Computed values

| crystal | space group | case | method | remark | result | measured |
|---|---|---|---|---|---|---|
| Hf₃ZrS₂Se₆ | P3m1 | - | rev-vdW-DF2 | - | ΔH_f -1.44 eV/atom | - |
| Nb2W2S7Se | P3m1 | +3.6% shear strain between [1-100] and [0001] | r²SCAN+D3(BJ) | - | average DOS within approximately ±0.4 eV of the Fermi level 0.359 states/eV per atom; strain energy per atom 0.875 meV/atom; stress in shear 0.372 GPa | - |
| SrYMg4Pt2 | Amm2 | -2% uniaxial strain along [100] | HSE06 | - | atomic volume 23.0 Å^3/atom | - |
| Zr3ZnP | Cmcm | on the lattice of Zr3SiP | r²SCAN | - | Debye temperature derived from elastic moduli 284.0 K | - |
| Sr₂LaRuO₆ | P1̄ | - | r²SCAN | - | atomic volume 14.8 Å^3/atom | - |
| Hg2BeTe3 | P-3m1 | - | HSE06 | - | calculated band-gap energy 0.00 eV | - |
| TaNbB₃ | Amm2 | - | r²SCAN | - | a-axis lattice constant 3.121 Å; lattice constant b 3.302 Å; lattice parameter c 19.45 Å; mass per unit volume 10.15 g/cm3; mean nearest-neighbour distance 2.046 Å; shortest Nb nearest-neighbour distance 2.364 Å | - |
| Fe₂PtNi₄ | Imm2 | - | BEEF-vdW | - | average DOS within approximately ±0.2 eV of the Fermi level 0.988 states/eV per atom; DOS spin polarization near E_F -67.32 %; largest local spin magnetic moment μ_spin 2.711 μB | - |
| Mg₂NaAlTe₄ | I4̄2m | - | MACE-MPA-0 (machine-learned potential) | - | lowest optical phonon frequency at Γ (imaginary shown as negative) 43.28 cm⁻¹ | - |
| Au₄AgAl | C2/m | - | r²SCAN | - | average DOS within approximately ±0.2 eV of the Fermi level 0.284 states/eV per atom | - |
| ZnIn₂SnN₄ | Pm | - | HSE06 | - | atomic volume 14.5 Å^3/atom | - |
| palladium | - | under biaxial strain of +0.75% in the (111) plane | AM05 | - | average DOS within approximately ±0.2 eV of the Fermi level 2.229 states/eV per atom; mean magnitude of the group velocity on the Fermi surface 2.965 10⁵ m/s; strain energy per atom 1.505 meV/atom; half-trace of the in-plane stress tensor (compression negative) 2.210 GPa | - |
| La₂WO₆ | Pmn2₁ | (001) biaxial strain, ε_∥ = -2.25%, ε_⊥ = 0 | r²SCAN+rVV10 | doubtful | harmonic average of the effective mass of holes over crystal directions 2.405 mₑ | - |
| Co4Pt5Cu | P4/mmm | +1% biaxial strain in the (001) plane | PBEsol | doubtful | magnetocrystalline anisotropy K per atom (K > 0 for an easy axis) 0.358 meV/atom; K_MCA (> 0 for an easy axis) 4.379 MJ/m³ | - |
| Hg₃Zn₃S₄Te₂ | P3m1 | - | r²SCAN | - | calculated band-gap energy 0.00 eV | - |
| IrZrTe₄ | P2/m | - | rVV10 | - | average DOS within approximately ±0.2 eV of the Fermi level 0.513 states/eV per atom; Voigt–Reuss–Hill shear modulus 11.46 GPa; polycrystalline Young's modulus (Hill) 30.71 GPa; Poisson's ratio from the Hill-averaged bulk and shear moduli 0.339; isotropic aggregate V_P 2.490 km s⁻¹; aggregate shear-wave velocity V_S 1.228 km s⁻¹ | - |
| C3Si | Pmma | - | MACE-MPA-0 (machine-learned potential) | doubtful: it relaxed to a cell whose proportions differ from the given one's by over 8% | atomic volume 8.1 Å^3/atom | - |
| Sb₂Se₂Te | R3̄m | under 2 GPa pressure | rVV10 | - | atomic volume 28.7 Å^3/atom | Sb2Se2Te (R3m) at ambient pressure: volume = 28.79 Å³/atom (diffraction) |
| Hg₂ZnS₃ | P3̄m1 | - | HSE06 | - | calculated band-gap energy 0.00 eV | - |
| Ba₂VO₃H | Immm | under 12 GPa pressure | PBEsol | doubtful: it relaxed to a cell whose proportions differ from the given one's by over 8% | magnetization M 0.00 μ_B/atom | - |
| Hf₄TeSe₃ | C2 | - | r²SCAN | - | atomic volume 20.3 Å^3/atom | - |
| Cs₃SO₄H | P4̄3m | ε_[111] = +2%, uniaxial | TASK | - | harmonic average of the effective mass of holes over crystal directions 0.715 mₑ | - |
| Hg₄ZnSeTe₄ | I4̄m2 | under biaxial strain of +2% in the (001) plane | r²SCAN | - | a-axis lattice constant 4.620 Å; lattice parameter c 31.18 Å; mass per unit volume 7.272 g/cm3; mean nearest-neighbour distance 2.761 Å; shortest Te nearest-neighbour distance 2.697 Å; longest Te bond length in the first coordination shell 2.849 Å | - |
| Rb₂Al₂PbSn | P4mm | +6.75% shear, axes [110] and [001] | vdW-DF-C09 | doubtful | average DOS within approximately ±0.2 eV of the Fermi level 0.176 states/eV per atom | - |